Calculated properties

Q: What does AM05 give for Ba$_4$CuMg$_3$ [P4/mmm]?
A: The enthalpy of formation is 0.02 eV per atom.

Task: estimate the GGA-PBEsol result for KS [P-62m].
Answer: enthalpy of formation -0.95 eV per atom
Experiment gives KS (P-62m) a formation enthalpy of -432 kJ/mol for K2S2 (powder, 298.15 K, National Bureau of Standards selected value from evaluated thermochemical measurements).

Q: What does PET-MAD-S 1.6 (machine-learned potential) give for CsTaBr3 [No. 194]?
A: The enthalpy of formation is -1.19 eV per atom.

Task: estimate the GGA-PBEsol result for Se$_3$SrZr [Pnma].
Answer: enthalpy of formation -1.63 eV per atom